Calculated properties

CaVNiAs$_2$ (I$\bar{4}$m2, no. 119), in the unit cell of SrVNiAs$_2$ | GGA-PBEsol (remark: without LO-TO splitting) | highest-frequency Γ mode without LO–TO splitting 309 cm^-1
HgTaPd (P4/nmm, no. 129), in the unit cell of HgHfPd | optB88-vdW | electronic density of states near the Fermi level (within about 0.2 eV) 0.797 states/eV per atom
Cs$_2$AgBiCl$_6$ double perovskite | r²SCAN | unit cell dimension a 10.80 Å | density 4.189 g/cm³ | mean NN distance 2.921 Å [experimental value: a = 10.777 Å (double perovskite)]
HfMoSi$_2$C$_4$ (P3m1, no. 156), biaxial ε$_∥$ = +2%, (0001) plane | HSE03 | strain energy per atom 12.31 meV/atom | mean in-plane stress σ$_∥$ (positive = tensile) 7.765 GPa
Fe$_2$CoGe (P4/mmm, no. 123), biaxial ε$_∥$ = -0.5%, (100) plane | HSE | average volume per atom 13 Å³ per atom
Ba$_2$CeRuO$_6$ (Fm$\bar{3}$m, no. 225) | DFT-LDA | net spin moment 0.2 μB/atom
LiHg2BSe4 (I-4) | GGA-PBEsol (remark: without LO-TO splitting) | highest-frequency Γ mode without LO–TO splitting 572 cm^-1
rocksalt InP (Fm$\bar{3}$m, no. 225), -0.75% uniaxial strain parallel to [111] | PET-OMat-S (machine-learned potential) | strain energy per atom 0.239 meV/atom | uniaxial stress (tension positive) -0.486 GPa
InAl$_2$AsSb$_2$ (P3m1, no. 156) | MACE-MPA-0 (machine-learned potential) | lowest q = 0 optical phonon frequency ν$_{opt}$ (minus sign if imaginary) 40.19 cm^-1
YZrIr$_2$Al (I$\bar{4}$m2, no. 119), +2.4% uniaxial strain parallel to [001] | mBEEF (remark: doubtful) | strain energy per atom 5.100 meV/atom
In$_3$AlSb$_2$As$_2$ (C2, no. 5), under 1.5 GPa | HSE | lowest q = 0 optical phonon frequency ν$_{opt}$ (minus sign if imaginary) 50.88 cm^-1
L12 Ni$_3$Pd | GGA-PBEsol | Debye temperature derived from elastic moduli 457.3 K
perovskite LaLuO$_3$, biaxial ε$_∥$ = +2%, (001) plane | r²SCAN | computed bandgap 4.7 eV [experimental value: unstrained LaLuO3 (perovskite, Pnma): optical gap = 5.6 eV]
SrNb2Se6 (C2/m) | GGA-PBEsol | incompressibility 31 GPa
Ga$_3$TeSe$_2$ (Cm, no. 8), biaxial ε$_∥$ = +1%, (001) plane | rVV10 (remark: without LO-TO splitting) | highest-frequency Γ mode without LO–TO splitting 276 cm^-1
Ag2CdSiSe3Te (Cm) | PET-OMAD-S (machine-learned potential) | average volume per atom 26 Å³ per atom
GeTe2 (Fdd2), +3% biaxial strain in the (001) plane | r²SCAN | average volume per atom 40 Å³ per atom
Ti$_8$Fe$_2$ZnCd (I4/mmm, no. 139), -0.75% uniaxial strain parallel to [001] | r²SCAN | electronic density of states near the Fermi level (within about 0.4 eV) 0.703 states/eV per atom | strain energy per atom 0.256 meV/atom | uniaxial stress (tension positive) -0.781 GPa
HfTi2In (Pmmm) | HSE | average volume per atom 19 Å³ per atom
NaLuPoTe (R$\bar{3}$m, no. 166), m/n superlattice, m = 2, n = 2 | GGA-PBEsol | enthalpy of formation -1.1 eV atom⁻¹
ScZnPO (R$\bar{3}$m, no. 166) | GGA-PBEsol | incompressibility 114 GPa
wurtzite InAs (P63mc), +1% uniaxial strain along [11-20] | r²SCAN (remark: without LO-TO splitting) | highest-frequency Γ mode without LO–TO splitting 211 cm^-1 [experimental value: InAs (P63mc): highest zone-centre phonon = 217.2 cm⁻¹ (nanostructure, 78 K, Raman scattering)]
Cu$_7$Ga (Fm$\bar{3}$m, no. 225) | PET-OMat-S (machine-learned potential) (remark: without LO-TO splitting) | highest-frequency Γ mode without LO–TO splitting 241 cm^-1
VGaFe$_2$ (P4/mmm, no. 123), in the unit cell of VGaRu$_2$ | SevenNet-l3i5 (machine-learned potential) | lowest q = 0 optical phonon frequency ν$_{opt}$ (minus sign if imaginary) 63.48 cm^-1